DFT results

According to DFT-PBE, FeAl (iron monoaluminide) (Pm-3m) has a net moment of 0.4 μB/atom. According to DFT-PBE, NiS (nickel monosulfide) (R-3m) has a net moment of 0.0 μB/atom. According to DFT (LDA), Cu$_{3}$PbO$_{4}$ (Cm) (fixed Sn$_{3}$PbO$_{4}$ cell) has a net moment of 0.0 μB/atom. According to optB86b-vdW, CrI3 (R-3) has a net moment of 0.8 μB/atom. Experiment gives it a saturation moment per atom of 0.775 μB (BiI3 type). At the DFT-PBE level, IrCoAl$_{2}$ (P4/mmm) shows a net moment of 0.1 μB/atom. At the DFT (LDA) level, a 2D sheet of Cu$_{2}$MnBr$_{6}$ (biaxially strained in plane by +1.5%) shows a net moment of 0.3 μB/atom. According to DFT-PBE, La$_{2}$TiVS$_{6}$ (Fm-3m) has a net moment of 0.2 μB/atom. According to PBE+U, SrMnCr4O8 (#44) has a net moment of 1.2 μB/atom. According to LAK, MoRu$_{2}$Co (P-6m2) has a net moment of 0.6 μB/atom. At the PBE+U level, Li$_{2}$Cr$_{3}$SbO$_{8}$ (R-3m) shows a net moment of 0.0 μB/atom. According to DFT-r2SCAN, CdVO3 (Cmcm) has a net moment of 0.2 μB/atom. When CdVO3 (Pnma) is measured, the net moment is 0.2 μB/atom (roughly, at 2 K, by SQUID magnetometry, on a polycrystal). According to PBE+U, Sr$_{3}$Ni$_{2}$O$_{5}$ (Immm) (-2.4% (100) biaxial strain) has a net moment of 0.2 μB/atom. At the DFT-PBEsol level, cubic Heusler Mn$_{3}$Ga shows a net moment of 0.0 μB/atom. When Mn3Ga (cubic D0_3, Fm-3m) is measured, the saturation moment per atom is 0.133 μB (film, 300 K, on V-buffered MgO, possible atomic disorder). According to DFT-HSE06, VNbO4 (Cmmm) has a net moment of 0.3 μB/atom. At the PBE+U level, Na$_{2}$Ni$_{2}$Ge$_{2}$O$_{7}$ (Ama2) shows a net moment of 0.3 μB/atom. According to DFT-PBEsol, ordered Ta$_{0.5}$Nb$_{0.5}$Co$_{2}$ (P-6m2) ((0001)-plane biaxial strain: +2%, cell clamped out of plane) (remark: doubtful) has a net moment of 0.3 μB/atom. At the PBE+D3 level, thortveitite-type copper(II) pyroarsenate (remark: not the ground state) shows a net moment of 0.2 μB/atom. At the rev-vdW-DF2+U level, Ba2FeTaO6 (P4/mmm) (-1% biaxial strain in the (001) plane) (remark: not the ground state) shows a net moment of 0.5 μB/atom. According to TPSS, La2TiCoO6 (Fm-3m) (at 8 GPa) has a net moment of 0.1 μB/atom. At the PBE+U level, MgCrFeO4 (C2/c) shows a net moment of 0.0 μB/atom. At the DFT-PBE level, NiGa$_{2}$O$_{4}$ (nickel gallate) (R3m) (uniaxially strained by +2.25% along [0001]) shows a net moment of 0.0 μB/atom. At the DFT-PBEsol level, Mn$_{2}$AlSb (P2$_{1}$) (uniaxially strained by +2% along [001]) shows a net moment of 1.1 μB/atom. At the DFT-PBEsol level, GdAgPb (P6$_{3}$/mmc) shows a net moment of 2.4 μB/atom. At the DFT-PBE level, Lu$_{2}$Fe$_{8}$Si (Amm2) shows a net moment of 1.4 μB/atom.